{"formula": "montroydite (HgO)", "sg": "Pnma", "xc": "HSE06+D3(BJ)", "computed maximum gap around the Fermi energy [eV]": 2.450, "computed HOMO-LUMO gap [eV]": 2.450, "measured": "band gap 2.2 eV (at an unstated temperature)"}
{"formula": "wurtzite InAs", "sg": "P6_3mc", "case": "Al_In defect, with 5.56% aluminum", "xc": "TASK", "computed maximum gap around the Fermi energy [eV]": 0.780, "computed HOMO-LUMO gap [eV]": 0.780, "measured": "InAs (wurtzite, P63mc): band gap 0.48 eV (nanostructure, 10 K, polarized photocurrent spectroscopy)"}
{"formula": "thallium chromium iron fluoride Tl2CrFeF6", "sg": "I4/mmm", "xc": "HSE", "computed maximum gap around the Fermi energy [eV]": 2.597, "computed HOMO-LUMO gap [eV]": 2.597, "largest single-site spin moment (m_max) [Bohr magnetons]": 3.738}
{"formula": "cadmium zinc sulfide Cd2Zn3S5", "sg": "C2", "xc": "HSE", "computed maximum gap around the Fermi energy [eV]": 2.731, "computed HOMO-LUMO gap [eV]": 2.731}
{"formula": "Na2PSe3", "sg": "Cmce", "case": "Si_P defect, site fraction 1/4", "xc": "GGA-PBEsol", "computed maximum gap around the Fermi energy [eV]": 1.780, "computed HOMO-LUMO gap [eV]": 0.000}
{"formula": "ZnIn2TiO6", "sg": "R3", "case": "neutral In vacancy (site 2 of 2), 40-atom cell", "xc": "DD-RSH-CAM", "remark": "doubtful", "computed maximum gap around the Fermi energy [eV]": 3.492}
{"formula": "Zn4S2SeTe", "sg": "I-4", "case": "Li_i[0] defect, supercell size: 32 atoms", "xc": "HSE", "computed maximum gap around the Fermi energy [eV]": 2.462, "computed HOMO-LUMO gap [eV]": 0.000}
{"formula": "SnSi7C8", "sg": "C2", "case": "V_C[0] defect (site 4 of 4), supercell size: 48 atoms", "xc": "HISS+SOC", "computed maximum gap around the Fermi energy [eV]": 1.549, "computed HOMO-LUMO gap [eV]": 1.012}
{"formula": "chalcopyrite MgGeAs2", "case": "Co_Ge defect, site fraction 1/10", "xc": "HSE", "remark": "doubtful: the run may have ended in a false, metastable or unconverged electronic or spin state", "computed maximum gap around the Fermi energy [eV]": 1.104, "net spin magnetisation per cell [Bohr magnetons]": 1, "largest single-site spin moment (m_max) [Bohr magnetons]": 2.011}
{"formula": "Cd2In3AlO8", "sg": "R-3m", "case": "Ge substituting for In, 1 in 6", "xc": "HSE", "computed maximum gap around the Fermi energy [eV]": 2.215, "computed HOMO-LUMO gap [eV]": 0.000}
{"formula": "barium strontium niobium oxide Ba3SrNb2O9", "sg": "P-3m1", "case": "Cu_Nb defect, site fraction 1/4", "xc": "HSE", "computed maximum gap around the Fermi energy [eV]": 2.998, "computed HOMO-LUMO gap [eV]": 1.519}
{"formula": "CaGeO3 wollastonite", "sg": "P-1", "case": "Bi_Ca defect (site 3 of 3), site fraction 1/6", "xc": "GAM", "computed maximum gap around the Fermi energy [eV]": 3.600, "computed HOMO-LUMO gap [eV]": 0.000}
{"formula": "12R-Mn3CeBa4O12", "case": "P_O defect (6-fold site), site fraction 1/36", "xc": "r²SCAN", "remark": "not the ground state", "computed maximum gap around the Fermi energy [eV]": 1.139, "computed HOMO-LUMO gap [eV]": 1.139}
{"formula": "CuAu-type InCuS2", "case": "Li_Cu defect, site fraction 1/8", "xc": "SCAN0", "computed maximum gap around the Fermi energy [eV]": 2.110, "computed HOMO-LUMO gap [eV]": 2.110, "measured": "undoped InCuS2 (chalcopyrite, I-42d): band gap 1.53 eV"}
{"formula": "NiCdC2O6", "sg": "R-3", "xc": "DD-r2SCANH", "computed maximum gap around the Fermi energy [eV]": 6.242, "computed HOMO-LUMO gap [eV]": 6.242, "largest single-site spin moment (m_max) [Bohr magnetons]": 1.802}
{"formula": "sodium thallium oxide NaTlO2", "sg": "P6_3/mmc", "xc": "HSEsol", "computed maximum gap around the Fermi energy [eV]": 1.716, "computed HOMO-LUMO gap [eV]": 1.716}
{"formula": "wolframite-type MoMgO4", "case": "Na_Mo defect, site fraction 1/4", "xc": "r2SCAN+rVV10", "computed maximum gap around the Fermi energy [eV]": 1.533, "computed HOMO-LUMO gap [eV]": 1.533, "measured": "MoMgO4 (C2/m): optical gap 4.97 eV (the energy at which the edge's Urbach tails converge, from 100 to 500 K, by optical absorption, on a single crystal)"}
{"formula": "SrB2C2", "sg": "I4/mcm", "case": "Ga_B defect, site fraction 1/16", "xc": "HSE", "computed maximum gap around the Fermi energy [eV]": 0.795, "computed HOMO-LUMO gap [eV]": 0.795}
{"formula": "cesium calcium phosphide CsCaP", "sg": "P4/nmm", "case": "P_i[0] defect, supercell size: 48 atoms", "xc": "HSE", "computed maximum gap around the Fermi energy [eV]": 1.288, "computed HOMO-LUMO gap [eV]": 0.821, "net spin magnetisation per cell [Bohr magnetons]": 1, "largest single-site spin moment (m_max) [Bohr magnetons]": 0.200}
{"formula": "BaTiO3", "sg": "Amm2", "case": "Na substituting for Ti, 1 in 8", "xc": "AK13", "computed maximum gap around the Fermi energy [eV]": 2.810, "computed HOMO-LUMO gap [eV]": 0.000, "measured": "BaTiO3 (P4mm): band gap 3.2 eV (undoped)"}
{"formula": "Y2C3N6", "sg": "R-3c", "xc": "B1WC", "computed maximum gap around the Fermi energy [eV]": 5.192, "computed HOMO-LUMO gap [eV]": 5.192}
{"formula": "potassium zinc phosphide KZnP", "sg": "P6_3/mmc", "case": "As_P defect, site fraction 1/8", "xc": "GW (G0W0 from r2SCAN)", "computed maximum gap around the Fermi energy [eV]": 1.723, "computed HOMO-LUMO gap [eV]": 1.723}
{"formula": "cesium indium fluoride Cs2InF5", "sg": "P4/mmm", "case": "V_F[0] defect (5-fold site), supercell size: 32 atoms", "xc": "DD-r2SCANH", "computed maximum gap around the Fermi energy [eV]": 5.267, "computed HOMO-LUMO gap [eV]": 4.655, "net spin magnetisation per cell [Bohr magnetons]": 1, "largest single-site spin moment (m_max) [Bohr magnetons]": 0.146}
{"formula": "Sn5STe4", "sg": "C2/m", "case": "O_i[0] defect, supercell size: 30 atoms", "xc": "HSE", "computed maximum gap around the Fermi energy [eV]": 0.319, "computed HOMO-LUMO gap [eV]": 0.000}
{"formula": "Li9Cs6SBr14", "sg": "Cm", "xc": "HISS", "remark": "doubtful", "computed maximum gap around the Fermi energy [eV]": 3.086}
{"formula": "CuGaSiO4", "sg": "I212121", "case": "Ge substituting for Si, 1 in 4", "xc": "HSE", "computed maximum gap around the Fermi energy [eV]": 1.886, "computed HOMO-LUMO gap [eV]": 1.886}
{"formula": "Cd7HgS7Se", "sg": "R3m", "case": "neutral S interstitial, 48-atom cell", "xc": "HSE", "computed maximum gap around the Fermi energy [eV]": 1.168, "computed HOMO-LUMO gap [eV]": 1.168}
{"formula": "strontium molybdenum oxide Sr3MoO6", "sg": "R-3", "case": "K_Sr defect, site fraction 1/12", "xc": "DD-RSH-CAM", "computed maximum gap around the Fermi energy [eV]": 4.531, "computed HOMO-LUMO gap [eV]": 4.531, "net spin magnetisation per cell [Bohr magnetons]": 1, "largest single-site spin moment (m_max) [Bohr magnetons]": 0.643}
{"formula": "LiC2HO2", "sg": "P-1", "case": "N substituting for O (site 2 of 2), 1 in 16", "xc": "GW (G0W0 from r2SCAN)", "computed maximum gap around the Fermi energy [eV]": 4.996, "computed HOMO-LUMO gap [eV]": 4.996}
{"formula": "cubic perovskite SrSiO3", "xc": "DD-r2SCANH", "computed maximum gap around the Fermi energy [eV]": 6.251, "computed HOMO-LUMO gap [eV]": 6.251}
{"formula": "CaOF", "sg": "C2/m", "case": "N_O defect, site fraction 1/8", "xc": "B3LYP", "computed maximum gap around the Fermi energy [eV]": 2.756, "computed HOMO-LUMO gap [eV]": 2.756, "net spin magnetisation per cell [Bohr magnetons]": 1, "largest single-site spin moment (m_max) [Bohr magnetons]": 0.472}
{"formula": "beryllium phosphide BeP2", "sg": "P2_1/c", "xc": "HISS", "computed maximum gap around the Fermi energy [eV]": 2.102, "computed HOMO-LUMO gap [eV]": 2.102}